Simulation summary

altaite (PbTe), +2.25% axial strain in the [110] direction by PET-OMat-S (machine-learned potential) → atomic volume 35.7 A^3/atom [experiment: unstrained PbTe (Fm-3m): volume = 33.61 Å³/atom (298 K, diffraction)]
ZnSnSb2 [I-42d] by HSE → calculated bandgap 0.49 eV [experiment: band gap = 0.4 eV (chalcopyrite, 298 K)]
Ta2O5 [Cmmm], applied [100]–[010] shear of +5.4% by GGA-PBEsol → average distance from each atom to its closest neighbor 1.926 Å, shortest Ta–neighbor distance in the first coordination shell 1.901 Å, maximum first-shell Ta–neighbour separation r_max 2.189 Å
Cd3PBrI2 [Pm], -0.75% axial strain in the [010] direction by CHGNet 0.3.0 (machine-learned potential) → atomic volume 37.5 A^3/atom
PbSe2 [Pa-3], -1.2% biaxial strain in the (111) plane by r²SCAN → atomic volume 31.3 A^3/atom
BaSrF2 [R-3m], +3% biaxial strain in (0001), no Poisson relaxation by BLYP (remark: without LO-TO splitting) → ω_max(Γ) 261 1/cm
SrB2SiO6 [R-3] by MACE-MPA-0 (machine-learned potential) → atomic volume 10.4 A^3/atom
LaCuSe2 [C2/m] by PET-OMAD-S (machine-learned potential) → atomic volume 25.0 A^3/atom [experiment: LaCuSe2 (P21/c): volume = 23.06 Å³/atom (diffraction)]
YAuAgMg [F-43m] by PET-OMat-S (machine-learned potential) (remark: without LO-TO splitting) → ω_max(Γ) 196 1/cm
CsBa2O6At [R-3] by HSE → elastic constant C13 17.51 GPa, elastic constant C33 73.94 GPa, elastic constant C44 16.03 GPa, polycrystalline Poisson's ratio ν (Hill average) 0.314, v_L (polycrystal) 3.377 km s⁻¹, aggregate shear-wave velocity V_S 1.757 km s⁻¹
SnPtO4 [Cmmm] by TASK (remark: doubtful) → hole eff. mass (directional harmonic avg.) 1.544 mₑ
ZrMoSi2 [P21/m] by PET-OMat-S (machine-learned potential) (remark: doubtful: it relaxed to a cell whose proportions differ from the given one's by over 8%) → G_H 95.91 GPa, Hill-averaged Young's modulus 242.3 GPa, polycrystalline Poisson's ratio ν (Hill average) 0.263, v_L (polycrystal) 6.846 km s⁻¹, aggregate shear-wave velocity V_S 3.881 km s⁻¹, elastic Debye temperature θ_D 511.3 K
Hg3Be3Se4Te2 [P3m1] by PET-MAD-S 1.6 (machine-learned potential) (remark: without LO-TO splitting) → ω_max(Γ) 548 1/cm
BaSrCa2P2O [I4mm] by MACE-MPA-0 (machine-learned potential) → lowest optical phonon frequency at Γ (imaginary shown as negative) 75.88 1/cm
GaAlNP [Pmc21], at 3 GPa by PBEsol on HSE06 bands with spin–orbit coupling → electron mobility (directional average, 300 K) 737.5 cm² V⁻¹ s⁻¹, Tr(μ_h)/3 at T = 300 K 100.9 cm² V⁻¹ s⁻¹
MgBeSi2P4 [I-4] by LDA → aggregate shear-wave velocity V_S 4.435 km s⁻¹, elastic Debye temperature θ_D 558.5 K